monoclinic CaBiO₂Cl (P2₁/m) by G₀W₀@r²SCAN (with r²SCAN's spin-orbit coupling added) => calculated min. direct gap (G0W0, incl. SOC) 5.49 eV, calculated Eg,dir − Eg (G0W0+SOC) 0.41 eV
rhombohedral RbMn₃CrO₈ (R3̄m) by HSE06 hybrid DFT => calculated min. direct gap 2.99 eV
TlFeO3 (Pnma) by r²SCAN+U => weak ferromagnetic magnetization μ_0M 9.6 mT
MoOsIr (P2/m) by r2SCAN meta-GGA => enthalpy of formation -0.2 eV/atom
příbramite (copper antimony diselenide) by HSEsol => calculated min. direct gap 1.03 eV, calculated fundamental gap including spin–orbit effects 0.78 eV, mass density 6.11 g cm⁻³, energy relative to competing phases 80 meV per atom; vs experiment: band gap = 1.09 eV (approximate value)
Cr2MoO6 (P42/mnm) by r2SCAN meta-GGA => calculated electronic band gap 0.6 eV
triclinic KLi₂MnF₆ (P1̄) by r²SCAN+U (remark: the magnetic order is undecided) => net spin moment 0.4 μB per atom
monoclinic CuMn₂F₆ (P2₁/c) by r2SCAN meta-GGA => calculated min. direct gap 0.46 eV
vacancy-ordered double perovskite rubidium hexabromoplatinate(IV) (Fm3̄m), gap: HSE06, wavelength: 589, thickness: 500 by an independent-particle absorption spectrum (r²SCAN+rVV10, shifted to HSE06's gap) => calculated absorption onset relative to the band gap 0.65 eV, refractive index at a wavelength of 589 nm 2.29, birefringence at a wavelength of 589 nm 0.000
monoclinic Ca₂PbIrO₆ (P2₁) by HSE06 hybrid DFT => maximum on-site magnetic moment 1.16 μ_B, magnetic polarization J 0.00 T, ferromagnetic stabilization energy relative to the lowest competing magnetic order -64 meV per magnetic atom
monoclinic ordered Na₁.₅Li₀.₅GeO₃ (P2₁) by r2SCAN meta-GGA => enthalpy of formation -2.0 eV/atom
monoclinic Zr₅N₄Se₄ (P2/m) by r2SCAN meta-GGA => calculated electronic band gap 0.5 eV
cristobalite-type aluminum orthophosphate (I4̄) by DFT (PBE) => mass density 2.10 g cm⁻³, energy relative to competing phases -99 meV per atom, cohesive energy Ec 5.86 eV/atom; vs experiment: AlPO4 (phase not stated): density = 2.59 g/cm³ (288 to 298 K)
rhombohedral Li₂MgRuSi (R3m) by r²SCAN+rVV10 => net spin moment 0.0 μB per atom
monoclinic CuNiGa₄S₈ (C2) by r2SCAN meta-GGA => net spin moment 0.0 μB per atom
hexagonal Li₃PtPb (P6̄) by r2SCAN meta-GGA => net spin moment 0.0 μB per atom
Li2Ag2IrO4 (P42/m) by r2SCAN meta-GGA => maximum on-site magnetic moment 1.08 μ_B, magnetic polarization J 0.00 T, ferromagnetic stabilization energy relative to the lowest competing magnetic order -47 meV per magnetic atom
K3AcBr6 (P-6m2) by r²SCAN0 => V/N 38 Å³ per atom
Ti7SnH2 (Fm-3m) by r2SCAN meta-GGA => V/N 14 Å³ per atom
Ta2NiB2Se (Pmmn) by r²SCAN+rVV10 => enthalpy of formation -0.6 eV/atom
orthorhombic NbON (niobium(V) oxynitride) (Pca2₁) by r2SCAN meta-GGA => mass density 6.49 g cm⁻³, energy relative to competing phases 48 meV per atom, cohesive energy Ec 6.63 eV/atom
hexagonal VMo₂N₃ (P6̄m2) by r2SCAN meta-GGA => mass density 8.33 g cm⁻³, cohesive energy Ec 5.83 eV/atom, DOS(EF) 0.33 per eV per atom
tetragonal Ra₂HfWO₆ (I4/mmm) by HSE06 hybrid DFT => maximum on-site magnetic moment 0.85 μ_B, magnetic polarization J 0.00 T
NiZr3SbTe5 (P-1) by r2SCAN meta-GGA => enthalpy of formation -0.9 eV/atom
cubic MnBe₄Al (F4̄3m) by r2SCAN meta-GGA => bulk elastic modulus 123 GPa
LiBa2AuSb2 (Pmmn) by r²SCAN+rVV10 => net spin moment 0.0 μB per atom
hexagonal MgO₂ (magnesium dioxide) (P6/mmm) by DFT (PBE) => net spin moment 0.0 μB per atom
LaFeCoB2 (I-4m2) by r2SCAN meta-GGA => net spin moment 0.0 μB per atom
orthorhombic Sc₃ZnB₄ (Pmmm) by r2SCAN meta-GGA => mass density 4.17 g cm⁻³, energy relative to competing phases 71 meV per atom, cohesive energy Ec 5.50 eV/atom, DOS(EF) 0.39 per eV per atom
monoclinic ordered Cs₀.₅Na₀.₅BeF₃ (P2₁) by r2SCAN meta-GGA => enthalpy of formation -3.3 eV/atom
triclinic NaRuO₂ (P1̄), treated as non-magnetic by r2SCAN meta-GGA => V/N 11 Å³ per atom; vs experiment: NaRuO2 (R-3m): volume = 10.84 Å³/atom (diffraction)
orthorhombic La₃Pd₂Au₂Zn₄ (Immm) by r2SCAN meta-GGA => bulk elastic modulus 84 GPa